With PBEsol+D3(BJ), we obtain for In5AlAs6 (space group P-31m) a volume of 21.4 Å³/atom.

Calculations on MgV2O6 (space group C2/m) with PBEsol+U yield a volume of 13.2 Å³/atom. Experiment gives MgV2O6 (C2/m) a volume of 11.28 Å³/atom (diffraction).

Calculations on SrBaLi2P2 (space group P-3m1) with N12 yield a volume of 22.7 Å³/atom.

With GGA-PBEsol, we obtain for Cu4Co (space group C2/m) a volume of 11.1 Å³/atom.

With BEEF-vdW, we obtain for HgCd2S2Se (space group P1) a volume of 25.2 Å³/atom.

Calculations on lead(II) chloride (PbCl2) (space group P21/m) with r²SCAN yield a volume of 29.8 Å³/atom. Measurements on PbCl2 (Pnma) find a volume of 25.91 Å³/atom (diffraction).

With GGA-PBEsol, we obtain for Ti2V3Mn (space group R-3m) a volume of 13.8 Å³/atom.

With r2SCAN+D3(BJ), we obtain for HfSn2S6 (space group R-3) (at 1 GPa) a volume of 22.3 Å³/atom.

With GGA-PBEsol, we obtain for TaMo2TiSi4 (space group Pmm2) (+3% axial strain in the [010] direction) a volume of 14.8 Å³/atom.

Calculations on MgCaGe2P4 (space group I-4) with r2SCAN+SOC yield a volume of 22.9 Å³/atom.

With HISS, we obtain for C16 NiZr2 a volume of 18.4 Å³/atom. Measurements on it find a volume of 18.32 Å³/atom (diffraction).

Calculations on sodium disulfide (NaS) (space group C2/m) with LC-ωPBE yield a volume of 20.6 Å³/atom. In experiments on NaS (R-3m), the volume is 26.23 Å³/atom (diffraction).

Calculations on MoNi4 (space group I4/m) with r²SCAN yield a volume of 11.3 Å³/atom. Experiment gives it a volume of 11.66 Å³/atom (diffraction).

With r²SCAN, we obtain for lithium platinate (Li2PtO3) (space group C2/m) a volume of 9.3 Å³/atom.

Calculations on ZnSrSb (space group C2/m) with HSE yield a volume of 29.9 Å³/atom.

Calculations on alpha-germanium telluride with GGA-PBEsol yield a volume of 26.0 Å³/atom. Experiment gives GeTe (Fm-3m) a volume of 27.16 Å³/atom (diffraction).

Calculations on Hf4Te3Se (space group C2) with r2SCANh yield a volume of 22.2 Å³/atom.

Calculations on PtNi3O6 (space group R3) (+2% biaxial strain in the (0001) plane) with HSE yield a volume of 9.9 Å³/atom.

With r²SCAN, we obtain for CdAg2GeSe3Te (space group Cm) ((010) in-plane biaxial strain of +0.8%) a volume of 28.0 Å³/atom.

With DFT-LDA, we obtain for SnAuNi (space group I4/mmm) (-0.75% axial strain in the [100] direction) a volume of 16.6 Å³/atom.

With r²SCAN, we obtain for PdRb2Se2 (space group Immm) a volume of 29.6 Å³/atom.

With r²SCAN, we obtain for CdBeRb2As2 (space group P-4m2) a volume of 26.8 Å³/atom.

With r²SCAN, we obtain for Zr2N (space group P-31m) a volume of 16.0 Å³/atom.

With GGA-PBEsol, we obtain for GaAu2Ba (space group R-3m) a volume of 24.9 Å³/atom.